r²SCAN+rVV10 gives Tl$_{2}$Hf$_{8}$C$_{7}$(0001) surface (space group R-3m) a workfunction of 4.50 eV. DFT-r2SCAN gives η-Sn$_{4}$Au(130) surface (space group Ccce) a workfunction of 4.14 eV. r²SCAN, against HSE06's band edges gives interstitial Au in BaMgO2 (space group P3121) a donor CTL below the CB minimum of 1.94 eV, an acceptor ionisation energy (E$_{A}$ − E$_{V}$) of 2.77 eV and a deepest defect energy level (above the VBM or below the CBM, whichever is closer) of 1.94 eV. As measured, Al4Bi2O9 (Pbam) has a bulk modulus of 122 GPa (synchrotron powder XRD in diamond anvil cell). DFT-r2SCAN predicts that mullite-type Al$_{4}$Bi$_{2}$O$_{9}$ has a bulk modulus B$_{0}$ of 122 GPa. DFT-r2SCAN gives the (110) surface of LiNiCuSi (space group F-43m) (no spin) a workfunction of 4.01 eV. DFT-r2SCAN gives PbGaTlHf$_{4}$N$_{2}$(010) surface (space group Pmn2$_{1}$) a workfunction of 4.36 eV. HSE06 with spin-orbit coupling predicts that GaAl4P5 (space group P21) has an E$_{g}$,dir − E$_{g}$ (HSE06+SOC) of 0.40 eV and a spin–orbit lowering of the HSE06 gap E$_{g}$ of 0.02 eV. DFT-r2SCAN predicts that Sn$_{2}$Sc$_{4}$N$_{3}$ (space group P-3m1) has a mass density of 5.56 g/cm3, a formation energy ΔE$_{cp}$ relative to the most competing phases of 108 meV per atom, an E$_{coh}$ per atom of 5.61 eV atom⁻¹ and a density of states at the Fermi level of 0.31 per eV per atom. r²SCAN+rVV10 predicts that Si$_{2}$CN$_{4}$(111) surface (space group Aea2) (remark: may be polar) has a γ$_{surf}$ of 1.82 J/m^2. Experimentally, Cu4O3 (paramelaconite, I41/amd) has a smallest direct gap of 1.37 eV (film, 300 K, UV-Vis-NIR transmission and reflectance). r²SCAN+U+rVV10 gives paramelaconite (Cu$_{4}$O$_{3}$) a computed smallest valence-to-conduction band separation at the same k-point of 1.34 eV. DFT-r2SCAN predicts that the (110) surface of MgCl2 (space group P42/mnm) has an E$_{vac}$ − E$_{VBM}$ of 8.12 eV. DFT-r2SCAN predicts that the (013) surface of Th2ZrO6 (space group Immm) has a γ$_{surf}$ of 0.93 J/m^2.